Simulation summary

At the DFT (PBEsol) level, Al2In4P3As3 in Cm shows a lattice constant a of 18.00 Å, a lattice constant b of 4.136 Å, a lattice constant c of 8.238 Å, a density of 4.622 g/cm³, a mean distance to the nearest neighbour of 2.492 Å and a β of the conventional cell of 103.2 °.
According to DFT (PBEsol), IrNiGe2 in Pmn21 (+1% biaxial strain in the (001) plane) (remark: doubtful) has a density of states within about 0.2 eV of the Fermi level of 0.197 states/eV per atom.
According to DFT (PBE), SnSrO3 in P4/mbm (biaxial ε∥ = +1.6%, (001) plane) has a volume of 14 Å³ per atom. Experiment gives unstrained SnSrO3 (Pnma) a volume of 13.13 Å³/atom (diffraction).
At the DFT (PBEsol) level, ZnB4Ge in Pmmm shows a density of states within about 0.2 eV of the Fermi level of 0.216 states/eV per atom.
At the DFT (PBE) level, trirutile TiLi2F6 shows a lowest optical phonon at the zone centre (negative if imaginary) of 76.24 cm⁻¹, a mean electronic relative permittivity of 2.425, a long-wavelength refractive index (mean over directions) of 1.557 and a birefringence (extraordinary less ordinary index) of 0.020.
According to r2SCAN meta-GGA, hexagonal close-packed Mg (biaxial ε∥ = +3%, (10-10) plane) (remark: doubtful) has an energy relative to the unstrained cell of 8.969 meV/atom.
At the DFT (PBEsol) level, BiLiS2 in P3m1 (under 6 GPa) shows a calculated band gap of 0.5 eV.
At the DFT (PBEsol) level, AlGaB2N4 in Cm (biaxial ε∥ = -2%, (100) plane) shows a volume of 8 Å³ per atom.
According to SCAN, InTe in C2/m (in the InSe lattice) has a calculated band gap of 0.0 eV. Measurements on unstrained InTe (I4/mcm) find a band gap of 0.22 eV (polycrystal, optical absorption).
At the SevenNet-0 (machine-learned potential) level, NbAlO4 in P21/c shows a volume of 10 Å³ per atom.
According to MACE-MPA-0 (machine-learned potential), InB3P2Sb2 in Pm has a lowest optical phonon at the zone centre (negative if imaginary) of 51.30 cm⁻¹.
According to DFT-LDA, Hg4Te3Se in P-43m (remark: doubtful) has a longitudinal speed of sound in a polycrystal of 2.813 km/s, a transverse speed of sound in a polycrystal of 1.190 km/s and an elastic Debye temperature of 125.6 K.